* scrutinyite-type SnO$_{2}$: r2SCAN with independent particles and G0W0's gap Abbe no. 35.6, variation of the optical absorption onset with polarisation 0.49 eV, electronic contribution to the relative permittivity at the independent-particle level 3.71, maximum theoretical power conversion efficiency (PCE) of a solar absorber layer 500 nm thick 0.5 %, absorption coefficient at 589 nm 0.00 per μm [measured: SnO2 (P42/mnm): electronic permittivity 4.05 (average over crystal directions)]
* Pb$_{4}$Lu$_{2}$O$_{7}$ (Iba2, no. 45): r2SCAN with independent particles and HSE06's gap Abbe no. 13.3, variation of the optical absorption onset with polarisation 0.06 eV, electronic contribution to the relative permittivity at the independent-particle level 4.95, maximum theoretical power conversion efficiency (PCE) of a solar absorber layer 500 nm thick 1.3 %, absorption coefficient at 589 nm 0.00 per μm
* FrH (P63/mmc): r2SCAN with independent particles and HSE06's gap Abbe no. 12.2, variation of the optical absorption onset with polarisation 0.00 eV, electronic contribution to the relative permittivity at the independent-particle level 2.75, maximum theoretical power conversion efficiency (PCE) of a solar absorber layer 500 nm thick 0.4 %, absorption coefficient at 589 nm 0.00 per μm
* Y$_{5}$Si$_{3}$N$_{9}$ (Cmce, no. 64): r2SCAN with independent particles and HSE06's gap Abbe no. 17.9, variation of the optical absorption onset with polarisation 0.16 eV, electronic contribution to the relative permittivity at the independent-particle level 5.83, maximum theoretical power conversion efficiency (PCE) of a solar absorber layer 500 nm thick 1.7 %, absorption coefficient at 589 nm 0.00 per μm
* CsGa3S5 (P21/c): r2SCAN+rVV10 with independent particles and HSE06's gap Abbe no. 20.8
* Ag$_{2}$TaNbO$_{6}$ (R3, no. 146): r2SCAN with independent particles and HSE06's gap Abbe no. 19.6, variation of the optical absorption onset with polarisation 0.02 eV, electronic contribution to the relative permittivity at the independent-particle level 5.30, maximum theoretical power conversion efficiency (PCE) of a solar absorber layer 500 nm thick 0.6 %, absorption coefficient at 589 nm 0.00 per μm
* Ba$_{2}$Pb$_{2}$ZrO$_{6}$ (R$\bar{3}$, no. 148): r2SCAN with independent particles and HSE06's gap Abbe no. 17.3, variation of the optical absorption onset with polarisation 0.09 eV, electronic contribution to the relative permittivity at the independent-particle level 4.06, maximum theoretical power conversion efficiency (PCE) of a solar absorber layer 500 nm thick 0.9 %, absorption coefficient at 589 nm 0.00 per μm
* K$_{3}$MgTiBr$_{9}$ (P6$_{3}$, no. 173): r2SCAN with independent particles and HSE06's gap Abbe no. 7.1, variation of the optical absorption onset with polarisation 0.01 eV, electronic contribution to the relative permittivity at the independent-particle level 3.54, maximum theoretical power conversion efficiency (PCE) of a solar absorber layer 500 nm thick 5.5 %, absorption coefficient at 589 nm 0.00 per μm
* Si$_{13}$F$_{42}$ (Pm, no. 6): r2SCAN with independent particles and HSE06's gap Abbe no. 9.1, variation of the optical absorption onset with polarisation 4.52 eV, electronic contribution to the relative permittivity at the independent-particle level 1.78, maximum theoretical power conversion efficiency (PCE) of a solar absorber layer 500 nm thick 3.2 %, absorption coefficient at 589 nm 0.00 per μm
* Mg2AsI6Br (C2/m): r2SCAN with independent particles and HSE06's gap Abbe no. 8.2, variation of the optical absorption onset with polarisation 0.27 eV, electronic contribution to the relative permittivity at the independent-particle level 4.85, maximum theoretical power conversion efficiency (PCE) of a solar absorber layer 500 nm thick 2.6 %, absorption coefficient at 589 nm 0.00 per μm
* Be$_{4}$Si$_{11}$H$_{21}$ (P$\bar{1}$, no. 2): r2SCAN with independent particles and HSE06's gap Abbe no. 11.0, variation of the optical absorption onset with polarisation 1.67 eV, electronic contribution to the relative permittivity at the independent-particle level 4.07, maximum theoretical power conversion efficiency (PCE) of a solar absorber layer 500 nm thick 2.1 %, absorption coefficient at 589 nm 0.00 per μm
* Ba$_{4}$Zr$_{3}$TeO$_{12}$ (Im$\bar{3}$m, no. 229): r2SCAN with independent particles and HSE06's gap Abbe no. 17.2, variation of the optical absorption onset with polarisation 0.00 eV, electronic contribution to the relative permittivity at the independent-particle level 4.69, maximum theoretical power conversion efficiency (PCE) of a solar absorber layer 500 nm thick 2.3 %, absorption coefficient at 589 nm 0.00 per μm